Simulation summary

We ran r2SCAN on NbFeSr<sub>2</sub>O<sub>6</sub> (Fm-3m) (remark: not the ground state; doubtful: two programs disagree under PBEsol) and found that its net magnetic moment μ is 0.50 Bohr magnetons per atom. When Mo<sub>2</sub>Ta<sub>2</sub>Nb<sub>3</sub> (R-3m) (cell parameters taken from Nb<sub>3</sub>W<sub>2</sub>Mo<sub>2</sub>) is calculated with HSE06, the DOS within ~0.2 eV of E<sub>F</sub> is 0.762 states/eV per atom. We ran MS-PBEl on Ti2Zn2NiCuAl2 (P-4m2) and found that its DOS within ~0.2 eV of E<sub>F</sub> is 0.466 states/eV per atom. We ran HSE06 on Zn<sub>2</sub>Mg<sub>2</sub>SeTe<sub>3</sub> (P-4m2) and found that its formation energy from the elements is -0.86 eV atom⁻¹. We ran PBEsol on AlRhIrTa (R3m) and found that its DOS within ~0.4 eV of E<sub>F</sub> is 0.886 states/eV per atom and its maximum zone-centre vibrational frequency of the computational cell is 284.1 1/cm. When PdSnPt<sub>2</sub>Se<sub>8</sub> (P-1) is calculated with HSE06+D3(BJ), the DOS within ~0.4 eV of E<sub>F</sub> is 0.145 states/eV per atom and the formation energy referenced to the C2/m phases of PtPdSe<sub>4</sub> and PtSnSe<sub>4</sub> is 7.503 meV/atom. When VWC<sub>2</sub> (Amm2) is calculated with HSE06, the calculated band gap is 0.00 eV. When BaCd2O3 (Immm) is calculated with LDA, the electron band mass is 0.21 m_e. We ran r2SCAN+rVV10 on NbW<sub>2</sub>Ta<sub>2</sub> (I4mm) and found that its formation energy from the elements is -0.06 eV atom⁻¹. We ran HSE06 on Cu<sub>2</sub>SrO<sub>2</sub> (I4<sub>1</sub>/amd) (uniaxial [001] strain of +2%, laterally clamped) and found that its calculated smallest valence-to-conduction band gap at the same k-point is 3.231 eV. In experiments on unstrained Cu2SrO2 (tetragonal, I41/amd), the band gap is 3.3 eV (direct). We ran WC on Rb4SSe (P4/mmm) (-0.5% biaxial strain in the (001) plane) and found that its minimum optical phonon frequency ω<sub>min</sub> at the Γ point (imaginary modes negative) is 48.02 1/cm. When Ga<sub>4</sub>InCuS<sub>8</sub> (P-42m) is calculated with SG4, the average volume per atom is 20.6 Å^3/atom. When CuNaS (P6<sub>3</sub>/mmc) is calculated with r2SCAN, the cell parameter a is 3.897 Å, the c-axis lattice parameter is 8.062 Å, the ρ is 3.714 g cm⁻³ and the mean distance to the closest neighbouring atom is 2.507 Å. We ran PET-MAD-S 1.6 (machine-learned potential) on GaN (P4<sub>2</sub>/mnm) (pressure: 8 GPa) and found that its average volume per atom is 11.4 Å^3/atom. Measurements on GaN (P63mc) at ambient pressure find a volume of 11.52 Å³/atom (diffraction). When C4S6 (P21/c) is calculated with LDA, the calculated band gap is 1.38 eV. When Zn<sub>4</sub>Be<sub>2</sub>Se<sub>4</sub>STe (P1) is calculated with AM05, the electron band mass is 0.18 m_e.